Computed values

At the PBE+D3(BJ) level, Ga4In4P5As3 in Cm ([010] axis strained uniaxially by +0.8%) shows a hole conductivity effective mass (directional harmonic mean) of 0.107 m₀, a strain energy Es of 0.461 meV/atom and a σ (uniaxial, tension positive) of 0.743 GPa.

According to PET-MAD-S 1.6 (machine-learned potential), Pd3As in I-4 (-1% (001) biaxial strain) has a strain energy Es of 1.006 meV/atom and an average in-plane normal stress (+ tensile, − compressive) of -1.068 GPa.

According to GFN1-xTB (tight binding), a 2D form of WS2 (biaxially strained in plane by +3%) has a strain energy Es of 22.01 meV/atom and a mean normal membrane stress (tension positive) of 3.739 N/m.

According to MACE-MPA-0 (machine-learned potential), Pt2Co3Fe5 in P4/mmm ((001)-plane biaxial strain: -3%, cell clamped out of plane) has a strain energy Es of 31.01 meV/atom and an average in-plane normal stress (+ tensile, − compressive) of -13.83 GPa.

According to PW91, Pb2CGe in R3m (remark: doubtful: it includes the strain energy of another functional's geometry) has a formation energy per atom of 1.0 eV per atom.

At the DFT-LDA level, HgCd2S3 in P3m1 (+2% (0001) biaxial strain) (remark: without LO-TO splitting) shows a highest Γ-point phonon frequency of 291 1/cm.

According to SevenNet-l3i5+D3(BJ) (machine-learned potential), In4TeSe2S in P3m1 (remark: without LO-TO splitting) has a highest Γ-point phonon frequency of 256 1/cm.

At the MACE-MPA-0 (machine-learned potential) level, TiPbO3 in I4/mcm shows a volume per atom of 13 Å³ per atom. Experiment gives TiPbO3 (P4mm) a volume of 12.66 Å³/atom (90 K, diffraction).